Benchmark for Li3AuS2 (Ibam)

### Volume
| source | value | notes |
|---|---|---|
| r²SCAN | 17.09 Å³/atom | calculated |
| r²SCAN+rVV10 | 16.82 Å³/atom | calculated |
| r²SCAN+D4 | 16.85 Å³/atom | calculated |
| PET-OMAD-S (machine-learned potential) | 16.62 Å³/atom | calculated |
| HSE06+D3 | 15.72 Å³/atom | calculated |
| PBE | 17.33 Å³/atom | calculated |
| HSE06 | 17.09 Å³/atom | calculated |
| PBEsol | 16.91 Å³/atom | calculated |
| HSEsol | 16.63 Å³/atom | calculated |
| experiment | 17.04 Å³/atom | 153 K, diffraction |